Computed values

We ran GGA-PBE on AlGa2InSb4 (P-4m2) ((100)-plane biaxial strain: -1%) and found that its lattice parameter c is 12.53 Å, its density ρ is 5.103 g/cm³, its mean NN distance is 2.709 Å, its min. Al–1NN distance is 2.694 Å, its longest Al bond length in the first coordination shell is 2.706 Å and its ε$_⊥$ (normal to the (100) plane) is 0.680 %.
We ran GGA-PBE on tetragonal ordered InAs$_{0.5}$Sb$_{0.5}$ (P$\bar{4}$m2) and found that its average volume per atom is 33.0 Å3/atom.
We ran GGA-PBEsol on Y6NiI10 (P-1) and found that its average volume per atom is 35.4 Å3/atom. Measurements on it find a volume of 36.06 Å³/atom (293 K, diffraction).
We ran r²SCAN on monoclinic InGa$_2$Al$_2$As$_5$ (Cm) and found that its average volume per atom is 23.8 Å3/atom.
We ran HSE on tetragonal NaTcO$_4$ (I4$_1$/a) (at 3 GPa) and found that its calculated E$_g$ (direct) is 4.037 eV.
We ran rev-vdW-DF2 on SnGeSSe (Pmc21) and found that its hole effective mass (harmonic mean over directions) is 0.341 mₑ.
When TiHfGe2Si2 (C2) is calculated with GGA-PBEsol, the density ρ is 7.581 g/cm³, the mean NN distance is 2.617 Å, the a-axis length is 4.991 Å, the cell length b is 8.535 Å, the lattice parameter c is 5.057 Å and the angle β between the conventional lattice vectors a and c is 119.6 deg.
We ran MACE-MPA-0 (machine-learned potential) on orthorhombic La$_2$Co$_3$ (Cmce) (-1% biaxial strain in the (001) plane) and found that its strain-induced change in total energy is 0.777 meV atom⁻¹ and its average in-plane stress (tensile positive) is -0.639 GPa.